Computed values

When Cl6 K2 Na1 Y1 (space group R-3) is calculated with hybrid DFT (HSE06), the formation energy per atom is -2.24 eV/atom. We ran DFT-PBEsol on Pb5Se4Te (space group I4/mmm) and found that its Voigt–Reuss–Hill shear modulus is 29.01 GPa, its Young's modulus (Voigt–Reuss–Hill average) is 73.21 GPa, its C11 is 88.72 GPa, its C12 is 54.92 GPa, its C13 is 9.89 GPa and its C33 is 134.4 GPa. We ran DFT (LDA) on a (11-20)-oriented As1 C1 Ti2 surface (space group R-3m) (film thickness 9.5 Å) and found that its computed energy band gap is 0.00 eV. When a (110)-oriented Mo1 W5 surface (space group P4/mmm) (film thickness 8.9 Å) is calculated with r2SCAN+SOC, the work function φ is 4.91 eV. When S substituting for O (next to 2 Al, 1 Mg and 1 Zn) in MgZnAl4O8 (space group R3m) (1 in 16) is calculated with DFT-PBEsol, the substitutional energy is 5.09 eV. When Au2 Cu1 Pd5 (space group I4/mmm) is calculated with DFT (r2SCAN), the electronic DOS in a window of about ±0.4 eV centered on the Fermi energy is 0.975 states/eV per atom. We ran DFT (LDA) on a (010)-oriented Cd1 Pb2 Se1 Te2 surface (space group Imm2) (film thickness 6.2 Å) and found that its VBM depth below vacuum is 4.81 eV. When Ag12 Cu1 Zn2 (space group Immm) is calculated with MACE-MPA-0 (machine-learned potential), the bulk modulus B_0 is 82 GPa. When a (11-20)-oriented Cu2 Pt1 surface (space group P-3m1) (film thickness 8.0 Å) is calculated with DFT (LDA) (remark: doubtful: it includes the strain energy of another functional's geometry), the γ_surf is 2.54 J/m². We ran r2SCAN+D3(BJ) on P1 S3 Zn1 (space group R-3) and found that its a-axis lattice constant is 5.937 Å and its lattice parameter c is 19.22 Å. We ran rSCAN on Br1 F2 Na1 Sn1 (space group P2_1/m) (remark: doubtful) and found that its hole effective mass (harmonic mean over directions) is 1.369 m₀. We ran DFT (r2SCAN) on Bi4 Sc5 Sn1 (space group I4/m) and found that its cell volume per atom is 26.8 A^3/atom. When a neutral vacant molybdenum site in Mo1 N6 Nb2 Zr3 (space group P-6m2) (48-site supercell, all Δμ = 0 relative to the elemental phases) is calculated with hybrid DFT (HSE06) (remark: doubtful: it includes the strain energy of another functional's geometry), the formation energy E_f is 0.84 eV. We ran HSE12s on bismuth replacing tantalum in N2 Ta1 W1 (space group Cmc2_1) (site fraction 1/8) and found that its electronic DOS in a window of about ±0.4 eV centered on the Fermi energy is 0.302 states/eV per atom. We ran DFT (LDA) on the (100) surface of BaAgGaGe2 (space group I-4m2) (4.6 Å film) and found that its work function φ is 3.37 eV. When a (100)-oriented film of Al3 Au3 La1 (≈9-Å-thick layer with the outermost Al substituted by In, indices in the ordered crystal's lattice basis) is calculated with DFT-PBEsol, the electronic DOS in a window of about ±0.2 eV centered on the Fermi energy is 0.561 states/eV per atom. We ran HSE12+SOC on the (100) surface of BaZn2AlSn (space group I4mm) (11.5 Å film) (remark: doubtful: it includes the strain energy of another functional's geometry) and found that its γ_surf is 0.76 J/m². When As2 Ni2 Yb1 (space group Fmmm) is calculated with DFT-PBEsol (remark: doubtful: it relaxed to a cell whose proportions differ from the given one's by over 8%), the θ_D from elastic constants is 301.4 K. We ran DFT (LDA) on a 2D sheet of Ge2 I6 Mg1 (space group C2/m) (2-layer-thick film) and found that its VBM depth below vacuum is 6.00 eV. When Ba3Mg3CuAu2 (space group P-62m) is calculated with DFT (r2SCAN), the D_calc is 5.933 g cm⁻³, the average nearest-neighbor distance is 3.111 Å, the a-axis lattice constant is 8.331 Å, the lattice parameter c is 4.388 Å, the mean nearest-neighbour (NN) distance of gold for a coordination number of 6 is 3.325 Å and the mean nearest-neighbour (NN) distance of copper for a coordination number of 6 is 2.843 Å. We ran hybrid DFT (HSE06) on Mn4NiAuN2 (space group P-6m2) and found that its largest single-site spin moment (m_max) is 3.611 μB. We ran TASK on platinum replacing ruthenium (site 1 of 4) in Rh1 Ru4 (space group P-3m1) (4.17% Pt doping) and found that its electronic DOS in a window of about ±0.4 eV centered on the Fermi energy is 0.895 states/eV per atom. When hexagonal BaBr2 is calculated with PET-OMat-S (machine-learned potential), the cell volume per atom is 35.3 A^3/atom. As measured, BaBr2 (Pnma) has a volume of 33.90 Å³/atom (diffraction). We ran DFT (r2SCAN) on cesium replacing barium (next to 12 Ba) in ordered Ba0.75Sr0.25 (space group P-6m2) (site fraction 1/27) and found that its a-axis lattice constant is 4.470 Å, its lattice parameter c is 14.82 Å, its ⟨d⟩ from the doped site to its 12 NNs is 4.572 Å and its volume change per atom is 1.290 %.